Calculations on trigonal ArAs2 [P-3m1] with DFT-HSE06 yield a calculated direct band gap of 2.76 eV.

Calculations on cubic cesium hexachloropalladate(IV) (Cs2PdCl6) [Fm-3m] with HSEsol yield a calculated direct band gap of 2.73 eV and a density of 3.63 g/cm3.

With DFT-HSE06, we obtain for rhombohedral lithium nitride (Li3N) [R3m] a calculated direct band gap of 3.48 eV.

Calculations on cubic strontium indate (SrIn2O4) [Fd-3m] with r2SCAN+rVV10 yield a calculated direct band gap of 2.38 eV. In the lab, SrIn2O4 (tunnel structure, Pnma) shows a band gap of 3.6 eV.

With DFT-HSE06, we obtain for R-niobium pentoxide a calculated direct band gap of 4.44 eV. Experiment gives Nb2O5 (orthorhombic, Pbam) a band gap of 3.5 eV.

With r2SCAN+U, we obtain for tetragonal Sr2MnWO6 [I4/m] a calculated direct band gap of 2.03 eV.

Calculations on dolomite-type MgCd(CO3)2 with DFT-HSE06 yield a calculated direct band gap of 6.47 eV, a density of 4.10 g/cm3 and a signed distance to the hull of all other phases (positive above) of -5 meV/atom.

With HSE06+D3, we obtain for tetragonal CsLa2Br4Cl [I4/mcm] a calculated direct band gap of 0.82 eV and a density of 5.16 g/cm3.

Calculations on orthorhombic lead bromide iodide (PbIBr) [Pnma] with HSEsol yield a calculated direct band gap of 3.40 eV, a density of 6.93 g/cm3 and a signed distance to the hull of all other phases (positive above) of 9 meV/atom.

With r2SCAN+U, we obtain for orthorhombic Ca2VO4 [Cmce] a calculated direct band gap of 1.07 eV.

Calculations on trigonal Ce(HPO3)2 [P-3m1] with DFT-HSE06 yield a calculated direct band gap of 3.24 eV.

Calculations on CsLaTe2 [R-3m] with DFT-PBE yield a calculated direct band gap of 2.12 eV.

Calculations on half-Heusler lithium zinc arsenide with DFT-HSE06 yield a calculated direct band gap of 1.66 eV and a calculated E_gap with SO coupling of 1.54 eV. Experiment gives it a band gap of 1.51 eV (300 K, optical absorption edge) and a band gap of 1.51 eV.

With DFT-r2SCAN, we obtain for monoclinic NaGeVO5 [C2/c] a calculated direct band gap of 2.31 eV.

Calculations on trigonal Hf7Ge2O18 [P321] with DFT-HSE06 yield a calculated direct band gap of 5.68 eV and a density of 8.90 g/cm3.

With DFT-HSE06, we obtain for orthorhombic Tl2SrO4 [Pnma] a calculated direct band gap of 1.23 eV, a density of 9.25 g/cm3 and a signed distance to the hull of all other phases (positive above) of -19 meV/atom.

Calculations on hexagonal potassium dichloroargentate (KAgCl2) [P6_3mc] with DFT-HSE06 yield a calculated direct band gap of 4.17 eV.

Calculations on CuMnO2 [C2/m] with r2SCAN+U+rVV10 yield a calculated direct band gap of 1.12 eV.

With DFT-HSE06, we obtain for rhombohedral POI3 [R3m] a calculated direct band gap of 2.53 eV.

Calculations on rhombohedral TlLu(CO3)2 [R-3] with PBE0 yield a calculated direct band gap of 6.85 eV, a density of 5.58 g/cm3 and a signed distance to the hull of all other phases (positive above) of -32 meV/atom.

With DFT-r2SCAN, we obtain for 2H-LiNbSe2 [P6_3/mmc] a calculated direct band gap of 1.42 eV.

With DFT-HSE06, we obtain for K3Na3Au2S4 [R32] a calculated direct band gap of 3.70 eV, a density of 3.52 g/cm3 and a signed distance to the hull of all other phases (positive above) of 26 meV/atom.

Calculations on orthorhombic KAgS [Pnma] with HSEsol yield a calculated direct band gap of 3.21 eV, a density of 3.16 g/cm3 and a signed distance to the hull of all other phases (positive above) of -24 meV/atom.

Calculations on tetragonal ordered TlI0.5Br0.5 [I4_1/amd] with DFT-HSE06 yield a calculated direct band gap of 2.72 eV.

With DFT-HSE06, we obtain for cubic magnesium sulfide (MgS) [F-43m] a calculated direct band gap of 4.57 eV.

Calculations on double perovskite cesium sodium yttrium chloride with DFT-HSE06 yield a calculated direct band gap of 6.56 eV, a density of 3.07 g/cm3 and a signed distance to the hull of all other phases (positive above) of -21 meV/atom.

With DFT-HSE06, we obtain for tetragonal AgBa2ScO4 [P4/mmm] a calculated direct band gap of 3.31 eV.

With DFT-HSE06, we obtain for monoclinic Tl4SnSe2S2 [Cc] a calculated direct band gap of 2.03 eV.

With DFT-HSE06, we obtain for KMgGeS3 [Cm] a calculated direct band gap of 3.71 eV.

With DFT-HSE06, we obtain for rhombohedral CaBe2(BO3)2 [R-3] a calculated direct band gap of 7.06 eV.

Calculations on tetragonal SrCu2O2 [I4_1/amd] with DFT-HSE06 yield a calculated direct band gap of 3.19 eV. In experiments on it, the band gap is 3.34 eV (polycrystal, spectroscopic ellipsometry).

Calculations on LiPbBr3 [R3c] with DFT-HSE06 yield a calculated direct band gap of 4.41 eV.